DFT results

Measurements on undoped GaSe (R3m) find a band gap of 2.0 eV. With HSE06+D3(BJ), we obtain for Zr substituting for Ga (site 1 of 2) in gamma-GaSe (R3m) (1 in 14) (remark: doubtful) a calculated width of the largest electronic gap close to E_F of 0.759 eV.

With rVV10, we obtain for ScInTe3 (Cmc21) a V/N of 34 Å^3/atom.

Calculations on the (001) surface of HfTi5In6 (Immm) (19.0 Å film) with DFT-r2SCAN yield a work function of 4.2 eV.

With DFT-r2SCAN, we obtain for the (110) surface plane of TaCuZn2 (P4mm) (4.0 Å thick) an electronic DOS in a window of about ±0.2 eV centered on the Fermi energy of 0.571 states/eV per atom.

With DFT-PBEsol, we obtain for a neutral titanium monovacancy in TiAgCu4 (F-43m) (vs. pure elements, 24 atoms/cell) a defect formation energy of 2.3 eV.

With r2SCAN+D3(BJ), we obtain for the (001) surface plane of ScSbO4 (P2_1/c) (7.9 Å thick) an ionization potential (IP) of 7.1 eV.

Calculations on GaAl3P2Sb2 (Cm) with DFT-HSE06 yield a calculated width of the largest electronic gap close to E_F of 1.235 eV and a calculated HOMO-LUMO energy gap ΔE_HL of 1.235 eV.

With DFT-r2SCAN, we obtain for WRu2Zn (P4/mmm) a ΔH_f of -0.1 eV/atom.